r2SCAN+rVV10 run on Ag2InSbO6 in P-1 finished: D_calc = 7.03 g/cm^3, energy above the lowest-energy combination of other phases = 34 meV/atom, E_coh = 4.00 eV/atom, density of states at the Fermi energy = 0.19 per eV per atom
hybrid DFT (HSE06) run on zinc metasilicate in Cm finished: computed energy band gap = 5.21 eV
DFT (r2SCAN) run on Ba3Zn3N4 in P1, no spin finished: formation energy from the elements = -0.41 eV/atom
r2SCAN+U+rVV10 run on Zn2VO(AsO4)2 in Cc finished: average volume per atom = 13.6 Å³ per atom
hybrid DFT (HSE06) run on CoBr2 in Pnnm finished: computed energy band gap = 3.25 eV [expt.: CoBr2 (P-3m1): band gap = 3.0 eV (film, 1 layer, scanning tunnelling spectroscopy)]
r2SCAN+U run on Al3MoO6 in R-3 finished: formation energy from the elements = -2.94 eV/atom
DFT (r2SCAN) run on SrCuIn5 in Cmcm, no spin finished: average volume per atom = 25.6 Å³ per atom
r2SCAN+rVV10 run on YPtTiTe5 in P3 finished: formation energy from the elements = -0.87 eV/atom